DFT results

rhombohedral LaAlO3 [No. 167]; r²SCAN0; elastic stiffness c33 430 GPa; elastic stiffness c44 134 GPa; elastic stiffness c66 115 GPa [expt.: C33 = 411 GPa (Brillouin scattering and ultrasound), C44 = 121 GPa (Brillouin scattering and ultrasound), C66 = 93 GPa (Brillouin scattering and ultrasound)]
LaPt [Cmcm]; LAK; lattice parameter a 4.055 angstrom; lattice parameter b 11.411 angstrom; unit cell dimension c 4.661 angstrom [expt.: a = 3.974, b = 11.037, c = 4.558 Å (on the paper's own axes)]
rock-salt MnO [Fm-3m]; r²SCAN+rVV10; formation energy from the elements -1.9 eV per atom [expt.: formation enthalpy = -385.2 kJ/mol (powder, tabulated thermochemical value)]
chalcostibite CuSbS2 [Pnma], on the r2SCAN+rVV10 structure; GLLB-SC; calculated band-gap energy 1.8 eV [expt.: band gap = 1.5 eV (direct, p-type)]
MnGeP2 chalcopyrite; PBE+U (remark: in its own antiferromagnetic order); magnetic moment per atom 0.0 μ_B/atom
Zn2P2S6 [C2/m]; BEEF-vdW; volume per atom 22 Å³ per atom
rock-salt CsF [No. 225], structure from r2SCAN relaxation; AFQMC (remark: in a supercell of 8 atoms, carried to the infinite crystal by the RPA); volume per atom 26 Å³ per atom [expt.: volume = 27.11 Å³/atom (diffraction)]
KB3O5 [No. 14]; rVV10; formation energy from the elements -2.5 eV per atom [expt.: K2B6O10 (phase not stated): formation enthalpy = -1107.4 kcal/mol (polycrystal, 298 K, solution calorimetry)]
klockmannite CuSe, structure from r2SCAN relaxation; mBJ; calculated band-gap energy 0.0 eV
Ca5(BO3)3F [No. 8]; PBEsol; lattice parameter a 8.095 angstrom; lattice parameter b 15.995 angstrom; unit cell dimension c 3.517 angstrom; beta 100.64 deg [expt.: a = 8.129, b = 16.051, c = 3.539 Å (diffraction structure determination, on the paper's own axes)]
zinc-blende AlAs [No. 216]; HSE06+D3; elastic stiffness c33 122 GPa; elastic stiffness c44 59.1 GPa; elastic stiffness c66 59.1 GPa [expt.: C44 = 57.2 GPa (zinc blende, 300 K)]
SiB6 [Pm-3m]; AM05 (remark: from a calculation that gave no moduli); elastic stiffness c11 418 GPa; elastic stiffness c12 23.5 GPa; elastic stiffness c13 23.5 GPa; elastic stiffness c33 418 GPa; elastic stiffness c44 -14.5 GPa; elastic stiffness c66 -14.5 GPa
rock-salt NaF [Fm-3m]; r²SCANh; calculated Eg^dir 8.38 eV [expt.: band gap = 11.5 eV]
Co2Al5 [No. 194]; vdW-DF3-opt2; m_spin(Co) 0.00 μB
spinel MnV2O4; PBE+U; formation energy from the elements -2.4 eV per atom
rutile-type ZnF2; PBE; B0 96 GPa [expt.: bulk modulus = 105.2 GPa (adiabatic)]
B2 CsBr; HSE06; Γ-point TO mode frequency 59.2 cm⁻¹ [expt.: zone-centre TO phonon = 76 cm⁻¹ (CsCl structure, 80 K, inelastic neutron scattering)]
C14 Laves phase NbFe2 [P63/mmc]; r²SCAN+D3; formation energy from the elements 0.0 eV per atom [expt.: formation enthalpy = -61.4 kJ/mol (C14)]
Cd12Ge17B8O58 [P-4]; MS2; calculated Eg^dir 2.48 eV
awaruite (FeNi3); r²SCAN0; elastic stiffness c33 260 GPa; elastic stiffness c44 154 GPa; elastic stiffness c66 154 GPa [expt.: C44 = 124 GPa (298 K)]
hexagonal YAlO3 [P63/mmc]; BEEF-vdW; volume per atom 12 Å³ per atom [expt.: volume = 12.34 Å³/atom (diffraction)]
CdI2-type TiCl2 [No. 164]; LDA; volume per atom 18 Å³ per atom
Ru2TiGe [Fm-3m]; PBE0; calculated Eg^dir 1.52 eV
tetragonal CsAuCl3 perovskite [I4/mmm], on the r2SCAN+rVV10 structure; HSE06; calculated Eg^dir 1.03 eV